Compound & Theory & V/N [A^3/atom] & experimental value \\
\hline
L12 NbZn3 & mBEEF & 15 & volume 15.22 Å³/atom (diffraction) \\